{"formula": "orthorhombic ordered Si0.5Ge0.5", "sg": "Amm2, No. 38", "case": "(010) surface plane, 13.9 Å film with H-terminated surfaces", "xc": "HSE", "ionization potential [eV]": 4.78}
{"formula": "rhombohedral ordered Al0.5Ga1.5O3", "sg": "R3, No. 146", "xc": "GGA-PBEsol", "unit-cell edge length a [Å]": 4.944, "length of lattice vector c [Å]": 13.34}
{"formula": "Hf2GeSiO8", "sg": "I-4m2", "case": "neutral O vacancy (next to 1 Ge), 36-atom cell, from the pure elements", "xc": "DFT-LDA", "remark": "doubtful: it includes the strain energy of another functional's geometry", "E_f [eV]": 4.10}
{"formula": "orthorhombic ordered NbS1.5Te0.5", "sg": "Pmn2_1, No. 31", "case": "neutral Nb vacancy (5-fold site), supercell size: 24 atoms", "xc": "vdW-DF-cx", "density of electronic states g(E) within roughly 0.4 eV on either side of the Fermi level [states/eV per atom]": 0.479}
{"formula": "orthorhombic CdMgO8S2", "sg": "Amm2, No. 38", "case": "N on the O site (site 2 of 4), 12.5% N doping", "xc": "revPBE", "net spin magnetisation per cell [μB]": 1, "max. atomic spin moment ms [μB]": 0.281}
{"formula": "rhombohedral MgZnHf2O6 (magnesium zinc hafnium oxide)", "sg": "R3, No. 146", "xc": "MACE-MPA-0+D3(BJ) (machine-learned potential)", "Debye temperature from elastic constants [K]": 477.2}
{"formula": "hexagonal Na2CuTiS4 (sodium copper titanium sulfide)", "sg": "P-6m2, No. 187", "case": "neutral Cu vacancy, supercell size: 32 atoms", "xc": "GGA-PBEsol", "density of electronic states g(E) within roughly 0.4 eV on either side of the Fermi level [states/eV per atom]": 0.609}
{"formula": "Pt2Mo-type VNi2", "sg": "Immm", "case": "(110) surface, 10.2 Å film", "xc": "DFT-LDA", "density of electronic states g(E) within roughly 0.2 eV on either side of the Fermi level [states/eV per atom]": 0.916}
{"formula": "cubic Li8Cd4SnPd3 intermetallic", "sg": "Pm-3m, No. 221", "xc": "GGA-PBEsol", "ρ_calc [g/cm3]": 6.327, "mean NN distance [Å]": 2.678, "unit-cell edge length a [Å]": 6.279, "average distance from Pd to its 8 nearest neighbors [Å]": 2.693, "average distance from Sn to its 8 nearest neighbors [Å]": 2.801}
{"formula": "γ-CMo", "sg": "P-6m2, No. 187", "xc": "GGA-PBE", "remark": "doubtful: it includes the strain energy of another functional's geometry", "enthalpy of formation [eV per atom]": -0.19, "lab value": "formation enthalpy = -8.4 kJ/mol (simple hexagonal, 298 K)"}
{"formula": "rhombohedral Sc2SeTe2", "sg": "R-3m, No. 166", "case": "2D sheet, 3 ML", "xc": "LDA (VWN)", "density of electronic states g(E) within roughly 0.2 eV on either side of the Fermi level [states/eV per atom]": 0.133}
{"formula": "ilmenite-type O3SnZn", "case": "(0001) surface plane, slab thickness = 9.5 Å", "xc": "GGA-PBE", "calculated bandgap [eV]": 2.01, "lab value": "bulk O3SnZn (R-3): band gap = 3.7 eV (powder, optical absorption)"}
{"formula": "InGaS2", "sg": "P-3m1", "case": "neutral In interstitial, under +0.75% of biaxial strain in the (0001) plane, 32-atom cell", "xc": "r²SCAN+D3(BJ)", "calculated widest gap in the density of states around EF [eV]": 0.902, "calculated energy separation between the highest filled and lowest empty states [eV]": 0.000}
{"formula": "monoclinic GaInO8Sc2Zn2", "sg": "Cm, No. 8", "xc": "GGA-PBEsol", "atomic volume [Å³ per atom]": 12.0}
{"formula": "InAlB2Sb4", "sg": "Cm", "case": "(010) surface, 4.0 Å film", "xc": "PBE+D3(BJ)", "ionization potential [eV]": 5.04}
{"formula": "tetragonal ordered Sn0.5Si0.5O2", "sg": "P-42_1m, No. 113", "case": "(100) surface plane, slab thickness = 6.8 Å", "xc": "PBEsol+D3(BJ)", "conduction band minimum below the vacuum level [eV]": 5.78}
{"formula": "Fe", "sg": "Fm-3m", "case": "(111) surface, 11.8 Å film", "xc": "WC", "remark": "doubtful", "density of electronic states g(E) within roughly 0.2 eV on either side of the Fermi level [states/eV per atom]": 1.978}
{"formula": "rhombohedral ScIn3O6 (scandium indium oxide)", "sg": "R3, No. 146", "xc": "GGA-PBEsol", "C44 [GPa]": 65.45, "Poisson's ratio (Hill)": 0.328, "polycrystalline P-wave velocity [km/s]": 6.339, "vt (polycrystal) [km/s]": 3.206, "Debye temperature from elastic constants [K]": 461.6}
{"formula": "rhombohedral ordered Mg0.6Zn0.4O", "sg": "R-3m, No. 166", "case": "neutral Mg vacancy (site 2 of 2), relative to the pure elements, supercell of 40 atoms", "xc": "PET-OMat-S+D3(BJ) (machine-learned potential)", "E_f [eV]": 7.68}
{"formula": "orthorhombic MoO4Si", "sg": "Cmmm, No. 65", "case": "(100) surface plane, slab thickness = 9.5 Å", "xc": "GGA-PBEsol", "γ_surf [J/m²]": 1.59}
{"formula": "monoclinic HfO2", "sg": "P21/c", "case": "(010) surface, 7.7 Å film", "xc": "GGA-PBEsol", "ionization potential [eV]": 3.61}
{"formula": "beta-NaFeO2-type GeN2Zn", "case": "(100) surface plane, slab thickness = 5.4 Å", "xc": "GGA-PBEsol", "conduction band minimum below the vacuum level [eV]": 4.12}
{"formula": "trigonal Te", "sg": "P3_121, No. 152", "case": "(10-11) surface plane, slab thickness = 5.3 Å", "xc": "revPBE", "remark": "doubtful: it includes the strain energy of another functional's geometry", "γ_surf [J/m²]": 0.33}
{"formula": "Sn3SiGeC3", "sg": "P3m1", "case": "sheet, 2 layers", "xc": "rev-vdW-DF2", "mean NN distance [Å]": 2.045, "height difference Δz between the highest and lowest atoms [Å]": 26.38, "average layer spacing d_avg [Å]": 14.86}